crystal & symmetry & system & method & remark & result & measured \\
\hline
α-cristobalite germanium oxide & P4$_1$2$_1$2 & +1.2% (001) biaxial strain & HSE06@PBE & - & calculated band gap 5.28 eV & unstrained GeO2 (rutile, P42/mnm): band gap 4.68 eV (10 K, optical absorption) \\
SnSiO$_4$ & C2 & -1.5% (100) biaxial strain & HSE06@PBE & - & calculated smallest direct gap 4.695 eV & - \\
Nb$_3$CO$_2$ & P$\bar{3}$m1 & - & PBEsol & - & density 8.159 g/cm³; mean distance to the nearest neighbour 2.197 Å; lattice constant a 2.941 Å; lattice constant c 17.53 Å; mean distance from the O site to its 6 nearest neighbours 2.291 Å & - \\
Mg$_2$GaAl$_3$O$_8$ & C2/m & - & HSE06@PBE & - & calculated smallest direct gap 5.536 eV & - \\
Pd2GeSi & Pmn21 & - & PBE & doubtful: it includes the strain energy of another functional's geometry & formation energy -0.47 eV per atom & - \\
Ge$_4$SSe$_3$ & P4/mmm & - & PBEsol & - & elastic constant C44 32.65 GPa; Poisson's ratio (Hill average) 0.203; longitudinal speed of sound in a polycrystal 4.937 km/s; transverse speed of sound in a polycrystal 3.015 km/s; elastic Debye temperature 359.8 K & - \\
tetragonal Zn2SnPCl3 & #123 & - & PBE & - & formation energy -0.58 eV per atom & - \\
ScInB$_2$O$_6$ & R$\bar{3}$ & +1.2% [1$\bar{1}$00] uniaxial strain & PBEsol & - & mean transverse strain -0.420 % & - \\